tetragonal TiRuNiSi2 (I-4m2); LDA; DOS within ~0.2 eV of E_F 0.610 states/eV per atom
TiZrCN (R3m); r2SCAN; DOS within ~0.2 eV of E_F 0.295 states/eV per atom; mean Fermi velocity ⟨v_F⟩ 6.825 10⁵ m/s
Mn6IrAu (P-6m2); PW91 (remark: doubtful); DOS within ~0.2 eV of E_F 0.596 states/eV per atom
monoclinic ordered NiGe0.25Si0.75 (Pm); r2SCAN+rVV10; DOS within ~0.2 eV of E_F 0.251 states/eV per atom
Na2SnGeCl6 (P4/mmm), at 8 GPa; PBEsol; DOS within ~0.2 eV of E_F 0.078 states/eV per atom
trigonal MoTi2N3 (P-3m1), in the unit cell of HfTi2N3; LDA; DOS within ~0.2 eV of E_F 0.597 states/eV per atom
tetragonal CeMoSi (P4/nmm); PW91; DOS within ~0.2 eV of E_F 2.224 states/eV per atom
cubic NiFe (Pm-3m); r2SCAN; DOS within ~0.2 eV of E_F 1.280 states/eV per atom; mean Fermi velocity ⟨v_F⟩ 3.166 10⁵ m/s; near-E_F spin polarization -78.37 %; largest local spin magnetic moment μ_spin 3.096 μ_B [measured: Fe0.5Ni0.5 (alloy, Fm-3m): ordered moment = 2.54 μB (single crystal, for Fe, 300 K, disordered, neutron scattering)]
AlB2-type scandium diboride (P6/mmm), under an applied pressure of 6 GPa; r2SCAN; DOS within ~0.2 eV of E_F 0.274 states/eV per atom; mean Fermi velocity ⟨v_F⟩ 6.393 10⁵ m/s
AlBNP (P-6m2); rev-vdW-DF2; DOS within ~0.2 eV of E_F 0.511 states/eV per atom; mean Fermi velocity ⟨v_F⟩ 3.683 10⁵ m/s
orthorhombic Nb2W2C3N (Fmm2); PBE; DOS within ~0.2 eV of E_F 0.375 states/eV per atom
hexagonal tungsten mononitride (P-6m2); PBEsol; DOS within ~0.2 eV of E_F 0.485 states/eV per atom; mean Fermi velocity ⟨v_F⟩ 7.394 10⁵ m/s
Co2PtNiSi4 (Pm), +2% biaxial strain in the (010) plane, other dimensions held; PBEsol; DOS within ~0.2 eV of E_F 0.337 states/eV per atom; strain-induced change in total energy 12.81 meV atom⁻¹; average in-plane stress (tensile positive) 7.947 GPa
rhombohedral PbHgTe2 (R-3m), under an applied pressure of 2 GPa; LAK; DOS within ~0.2 eV of E_F 0.314 states/eV per atom; mean Fermi velocity ⟨v_F⟩ 6.611 10⁵ m/s
orthorhombic ordered W0.25Mo0.75C (Pmm2), (001) plane strained biaxially by +1.6%; r2SCAN; DOS within ~0.2 eV of E_F 0.184 states/eV per atom; strain-induced change in total energy 13.06 meV atom⁻¹; average in-plane stress (tensile positive) 12.39 GPa
tetragonal ScAu2 (I4/mmm); PBEsol; DOS within ~0.2 eV of E_F 0.354 states/eV per atom; mean Fermi velocity ⟨v_F⟩ 5.750 10⁵ m/s; melting temperature T_m 1717 K [measured: melting point = 1865 K (polycrystal, high-temperature DTA)]